Q: What does rev-vdW-DF2 give for scheelite-type BaMoO4 [I41/a, No. 88]?
A: The formation energy from the elements is -2.7 eV atom⁻¹.
When BaMoO4 (I41/a) is measured, the formation enthalpy is -1507.5 kJ/mol, or -2.604 eV/atom (298 K).

Q: What does LAK give for famatinite-type Cu3SbSe4?
A: The formation energy from the elements is -0.3 eV atom⁻¹.
In experiments on it, the formation enthalpy is -178.6 kJ/mol (powder, 298 K, EMF).

Q: What does PBE give for orthorhombic CrOCl [Pmmn, No. 59]?
A: The formation energy from the elements is -1.6 eV atom⁻¹.
Experimentally, it has a formation enthalpy of -566.47 kJ/mol (298 K).

Task: estimate the revPBE+D3 result for monoclinic Bi2MoO6 [P21/c, No. 14] (remark: D3 may have made this false).
Answer: formation energy from the elements -1.6 eV atom⁻¹

Q: What does r2SCAN give for tetragonal NdVO4 [I41/amd, No. 141]?
A: The formation energy from the elements is -3.3 eV atom⁻¹.

Task: estimate the PBE result for CsCl-type NiAl.
Answer: formation energy from the elements -0.7 eV atom⁻¹
In the lab, it shows a formation enthalpy of -120 kJ/mol (B2).

Q: What does B3LYP give for K4Ge(P2S6)2 [C2/c] (remark: it relaxed far from the starting structure)?
A: The formation energy from the elements is -0.8 eV atom⁻¹.

Q: What does SCAN give for orthorhombic BiTaO4?
A: The formation energy from the elements is -2.3 eV atom⁻¹.